Calculated properties

According to PET-OMat-S (machine-learned potential), Hg2Zn5Se2Te5 (R3m, rhombohedral) has a bulk modulus B0 of 41 GPa. At the PET-OMat-S (machine-learned potential) level, Li5PSe (P4/mmm, tetragonal) shows a bulk modulus B0 of 40 GPa. According to SevenNet-0+D3(BJ) (machine-learned potential), C6H18B3Cl6N3Ge3 (R3c, rhombohedral) has a bulk modulus B0 of 13 GPa. According to PBEsol, TaSn2 (P6_222, hexagonal) has a bulk modulus B0 of 129 GPa. According to PBEsol, MgLuAg2 (P4/mmm, tetragonal) has a bulk modulus B0 of 75 GPa. At the PET-OMat-S (machine-learned potential) level, CoNiPd4 (Amm2) shows a bulk modulus B0 of 163 GPa. According to r2SCAN+rVV10, TiHf2S2Se4 (P3m1) (at 0.5 GPa) has a bulk modulus B0 of 41 GPa. At the r2SCAN level, V3In (Cmcm, orthorhombic) shows a bulk modulus B0 of 142 GPa. According to SevenNet-l3i5 (machine-learned potential), Ce2NOCl (P3m1, trigonal) has a bulk modulus B0 of 73 GPa. According to HSE06+D3(BJ), VTaCTe2 (P3m1, trigonal) has a bulk modulus B0 of 94 GPa. At the SevenNet-l3i5 (machine-learned potential) level, ZrNbSi (P-62m, hexagonal) shows a bulk modulus B0 of 148 GPa. According to PBEsol, ScSbTe (P4/nmm) has a bulk modulus B0 of 72 GPa. According to PBEsol, W2Ru5Ni (Amm2, orthorhombic) has a bulk modulus B0 of 330 GPa. According to r2SCAN, CuC4N6 (P4_2/mnm, tetragonal) (in the MnC4N6 lattice) has a bulk modulus B0 of 17 GPa. According to PET-MAD-S 1.6 (machine-learned potential), Mg2Y3 (P4/mmm, tetragonal) has a bulk modulus B0 of 39 GPa. At the SevenNet-l3i5 (machine-learned potential) level, Zr6NiIn2 (P-62m, hexagonal) shows a bulk modulus B0 of 94 GPa. According to vdW-DF2, AuI (Cmcm) has a bulk modulus B0 of 9 GPa. In the lab, AuI (P42/ncm) shows a bulk modulus of 18.1 GPa (295 K, synchrotron powder XRD in a diamond-anvil cell to 3.3 GPa). According to MACE-MPA-0 (machine-learned potential), MgMnRhPt (F-43m, cubic) has a bulk modulus B0 of 155 GPa. According to r2SCAN, MgY3Ga2 (P4/mmm, tetragonal) has a bulk modulus B0 of 59 GPa. According to SevenNet-0 (machine-learned potential), NbSi2C3 (P3m1) has a bulk modulus B0 of 207 GPa. At the SevenNet-0+D3(BJ) (machine-learned potential) level, CAsF5N2OTe2 (P21/c) (remark: doubtful: it relaxed to a cell whose proportions differ from the given one's by over 8%) shows a bulk modulus B0 of 14 GPa. At the PET-OMat-S (machine-learned potential) level, PtRu2NiGe4 (Pm, monoclinic) shows a bulk modulus B0 of 150 GPa. At the PET-OMat-S (machine-learned potential) level, Li2MgSiS2Te2 (C2, monoclinic) shows a bulk modulus B0 of 34 GPa. At the PBEsol level, AuBGeS4 (I-4) shows a bulk modulus B0 of 63 GPa. According to rev-vdW-DF2, HT-CuCN (R3m, rhombohedral) (in the AgCN lattice) has a bulk modulus B0 of 9 GPa. According to r2SCAN, rock-salt ZnTe (Fm-3m, cubic) has a bulk modulus B0 of 62 GPa. Measurements on ZnTe (zincblende, F-43m) find a bulk modulus of 51 GPa. At the PET-OMAD-S (machine-learned potential) level, In2AlP2As (I4/mmm, tetragonal) shows a bulk modulus B0 of 81 GPa. At the Stillinger-Weber (force field) level, Zn5STe4 (I-4, tetragonal) shows a bulk modulus B0 of 70 GPa. At the PET-OMat-S (machine-learned potential) level, Ti2CoNiGe2 (Pmc2_1, orthorhombic) shows a bulk modulus B0 of 156 GPa. According to PBEsol, Hf5CrN6 (C2/m) (remark: not the ground state) has a bulk modulus B0 of 275 GPa. At the PET-OMat-S (machine-learned potential) level, MgRePd6 (I4mm, tetragonal) shows a bulk modulus B0 of 157 GPa. At the PBEsol level, CaTa2O6 (P4/mmm, tetragonal) (in the SrTa2O6 lattice) shows a bulk modulus B0 of 195 GPa.